Simulation summary

r²SCAN run on CuGaSnS4 in I-4, (211) surface (remark: may be polar) finished: specific surface energy = 0.6 J/m2
r2SCAN+rVV10 run on HfTe4 in P4/mcc finished: K_0 = 32 GPa
r2SCAN, against HSE06's band edges run on ordered Hf0.5Ti0.5O2 in P-1, Ag(i) finished: donor CTL below the CB minimum = 0.96 eV, acceptor transition level relative to the valence band maximum = 4.32 eV, min(E_T − E_V, E_C − E_T) for the deepest defect level = 1.70 eV
r2SCAN+U+rVV10 run on Ni4ScSb3O12 in P1 finished: V/N = 11 Å^3/atom
r2SCAN+rVV10 run on BiSb3Te6 in R3m finished: density = 6.66 g cm⁻³, formation energy with respect to competing phases = -3 meV atom⁻¹, cohesive energy per atom = 2.76 eV per atom
r²SCAN run on SrTeO4 in Pbcn finished: r2SCAN electronic dielectric constant = 3.14
r²SCAN run on ZrTaOs in Imma finished: density = 13.90 g cm⁻³, formation energy with respect to competing phases = 12 meV atom⁻¹, cohesive energy per atom = 7.71 eV per atom, D(E_F) = 0.73 per eV per atom
r2SCAN+rVV10 run on arsenopyrite-type FeAsTe finished: ε_static (point-charge screening) = 30.4
r²SCAN run on ZrPdIn2 in Cmcm finished: V/N = 20 Å^3/atom
HSE06+D3 run on CaPbI4 in C2/m finished: net spin moment = 0.0 μ_B/atom
LDA run on Ca4Ag3Zn in Pmm2, compare: elements finished: V_0 (LDA) = 24.33 Å^3/atom, energy of formation ΔE_f (DFT-LDA) = -0.318 eV per atom
HSEsol run on pyrochlore La2Sn2O7 finished: net spin moment = 0.0 μ_B/atom
r²SCAN run on MgAl2SnN4 in I-42m finished: calculated minimum direct band gap = 2.66 eV
HSEsol run on ordered MgSn0.875Ge0.125As2 in I-4 finished: E_f = -0.4 eV per atom
r2SCAN+U run on Sr16FeCr7Sb8O48 in I4/m finished: net spin moment = 0.1 μ_B/atom
r²SCAN run on Ag3In in Fm-3m finished: V/N = 18 Å^3/atom; vs experimental value: Ag3In (Pm-3m): volume 17.79 Å³/atom (diffraction)
r²SCAN run on TiTa3Si2 in Fmm2 finished: density = 11.30 g cm⁻³, formation energy with respect to competing phases = -8 meV atom⁻¹, cohesive energy per atom = 6.97 eV per atom, D(E_F) = 0.59 per eV per atom
r2SCAN+U run on GeV2O6 in P-1 finished: K_0 = 153 GPa
HSE run on ordered Cd0.9375Zn0.0625O in Im-3m finished: E_f = -1.0 eV per atom
r2SCAN, against HSE06's band edges run on CdBe2Se3 in Fdd2, interstitial Ag finished: donor CTL below the CB minimum = 0.69 eV, min(E_T − E_V, E_C − E_T) for the deepest defect level = 0.69 eV
HSE06+D3 run on AlAsO3 in Pnma finished: net spin moment = 0.0 μ_B/atom
r2SCAN+rVV10 run on LiCaSb in Pnma finished: net spin moment = 0.0 μ_B/atom
r2SCAN+rVV10 run on CaCd11Zn4Se16 in I-42m finished: E_f = -0.8 eV per atom
r²SCAN run on Ba2O in P4/nmm finished: calculated band gap = 0.0 eV
r²SCAN run on ZnSnN2 in P3m1 finished: V/N = 12 Å^3/atom
r²SCAN run on MnIrSi in Pnma, (111) surface finished: specific surface energy = 2.0 J/m2
the Bethe-Salpeter equation (on r2SCAN's bands) run on Li2SnTeO6 in Pnn2 finished: BSE-calculated electron–hole binding energy of the lowest-lying spin-singlet exciton = 0.590 eV, energy difference ΔE between the first non-dark singlet state and the lowest singlet state = 225 meV, ΔE_ST = 207.4 meV
LDA run on Mg2HgS3 in Fdd2, (010) face finished: specific surface energy = 0.6 J/m2
r²SCAN run on Hf4GaC2 in Cmcm, (023) face finished: specific surface energy = 2.1 J/m2
r²SCAN run on Hf3V2Ge3 in P63/mcm finished: net spin moment = 0.0 μ_B/atom
r2SCAN+rVV10 run on VZn6 in Fm-3m finished: net spin moment = 0.2 μ_B/atom
G₀W₀@r2SCAN (with r2SCAN's spin-orbit coupling added) run on Ca2ZrO4 in Pbam finished: calculated smallest direct gap from G0W0 with spin-orbit coupling = 6.23 eV, calculated minimum direct gap minus fundamental gap from G0W0 with spin-orbit coupling = 0.00 eV